1. NO2SbF6 (Cmmm, No. 65): the Bethe-Salpeter equation for an X-ray absorption spectrum (on r²SCAN's bands) BSE-calculated cross-section σ at the first peak of the oxygen K-edge NEXAFS spectrum 7.69 Mb
2. Ga9AuPt8Ta8Hf (10-10) (P31m, No. 157): r2SCAN meta-GGA γ_surf 2.55 J/m^2
3. VTaCu2Li4S8 (P-4m2, No. 115), temperature: 300: Boltzmann equation in r²SCAN direction-averaged lattice contribution to the thermal conductivity at room temperature from Boltzmann transport theory at the r2SCAN level 4.24 W m-1 K-1, lattice thermal conductivity along the least conductive direction at room temperature (r2SCAN) 2.42 W m-1 K-1, r2SCAN anisotropy ratio (max/min) of the lattice thermal conductivity κ_L at room temperature 3.2, mean phonon Γ/ω (r2SCAN, 300 K) 4.4 %, ratio of coherence conductivity κ_c to total lattice thermal conductivity κ_L at room temperature (BTE with the r2SCAN functional) 3.28 %
4. SnAs2 (Pbam, No. 55), temperature: 900, bands: hse06, carriers: electrons, doping: 19: strained cells' levels (r²SCAN, without spin-orbit coupling) deformation potential constant E_1 for electrons 2.4 eV
5. monoclinic TaLaO4 (P21/c, No. 14): r2SCAN meta-GGA cell volume per atom 13.7 Å^3/atom [expt.: volume 13.63 Å³/atom (diffraction)]
6. Ti2Cu2O5 (C2/m, No. 12): r²SCAN+U computed electronic band gap 1.80 eV
7. Be2CuBSe4 (I-42m, No. 121), temperature: 300: HSE06 hybrid DFT c-axis lattice thermal conductivity at room temperature from the Boltzmann transport equation with HSE06 18.80 W m-1 K-1
8. VPtB5As2P4O26 (P2, No. 3): r2SCAN meta-GGA E_f -2.12 eV atom⁻¹